First-principles data

Formula; Symmetry; System; Theory; Result; measured
Ba2SbBr; R-3m; -; r²SCAN+rVV10; "rigidity modulus 14.2 GPa; Young's modulus 36 GPa"; -
orthorhombic Ag₂SiS₃; Cmc2₁; -; r2SCAN meta-GGA; mean atomic volume 21.3 A^3/atom; -
tetragonal silver tetraiodozincate (Ag₂ZnI₄); I4̄2m; -; r2SCAN meta-GGA; mean atomic volume 37.0 A^3/atom; -
rhombohedral Sr₂SbBr; R3̄m; -; r²SCAN+rVV10; mean atomic volume 36.1 A^3/atom; -
Ca2SbBr; R-3m; -; r²SCAN+rVV10; net spin moment 0.00 Bohr magnetons per atom; -
chalcopyrite copper gallium diselenide; -; -; r2SCAN meta-GGA; net spin moment 0.00 Bohr magnetons per atom; -
parkerite-type Rh₃Bi₂Se₂; -; -; r2SCAN meta-GGA; net spin moment 0.00 Bohr magnetons per atom; -
chalcopyrite silver aluminum selenide; I4̄2d; -; r2SCAN meta-GGA; "calculated density 4.94 g/cm3; energy above the convex hull of competing phases -49 meV atom⁻¹; E_coh 3.62 eV atom⁻¹"; density 5.07 g/cm³ (chalcopyrite, X-ray)
rhombohedral Sr₂BiI; R3̄m; -; r²SCAN+rVV10; net spin moment 0.00 Bohr magnetons per atom; -
inverse Heusler Mn2CoSi; F-43m; -; r2SCAN meta-GGA; bulk modulus 167 GPa; -
Sr2BiCl; R-3m; -; HSE06 hybrid DFT; computed band gap 1.15 eV; -
MgIn2S4; I-42m; -; r2SCAN meta-GGA; computed band gap 2.20 eV; -
cubic sodium hexachlorotitanate (Na₂TiCl₆); Fm3̄m; -; r²SCAN+rVV10; mean atomic volume 23.9 A^3/atom; -
rhombohedral Ca₂AsBr; R3̄m; -; r²SCAN+rVV10; ΔEf -1.80 eV atom⁻¹; -
rhombohedral Ca₂BiI; R3̄m; -; r²SCAN+rVV10; "calculated density 4.92 g/cm3; energy above the convex hull of competing phases 25 meV atom⁻¹; E_coh 3.46 eV atom⁻¹"; -
rhombohedral Ca₂PI; R3̄m; -; evGW0 from PBE; minimum direct band gap (evGW0) 3.46 eV; -
Mg2PN3; Cmc21; -; r2SCAN meta-GGA; net spin moment 0.00 Bohr magnetons per atom; -
cubic potassium hexabromotitanate (K₂TiBr₆); Fm3̄m; -; r²SCAN+rVV10; net spin moment 0.00 Bohr magnetons per atom; -
FeSi-type manganese monosilicide; -; -; r2SCAN meta-GGA; mean atomic volume 11.8 A^3/atom; volume 11.82 Å³/atom (diffraction)
rhombohedral NaBiSe₂; R3̄m; -; DD-r²SCANH with spin-orbit coupling; computed band gap 1.27 eV; -
full-Heusler Co₂MnSi; -; transition: Curie; r²SCAN linear response; "mean-field TC from linear-response exchange parameters 1565 K; linear-response Curie–Weiss temperature ΘCW 1274 K; spin-wave bandwidth (linear response) 797 meV; spin stiffness D from linear-response theory 738 meV Å²"; Curie-Weiss temperature 1044 K, spin stiffness 466 meV Å² (from 5 to 400 K, from magnetisation by Bloch's law, on a single crystal)
rhombohedral Ca₂SbI; R3̄m; -; r²SCAN+rVV10; mean atomic volume 34.2 A^3/atom; -
orthorhombic LaRh₅Si₂; Immm; -; DFT (PBEsol); ΔEf -0.80 eV atom⁻¹; -
tetragonal Zn₂GeS₄; I4̄2m; -; r2SCAN meta-GGA; net spin moment 0.00 Bohr magnetons per atom; -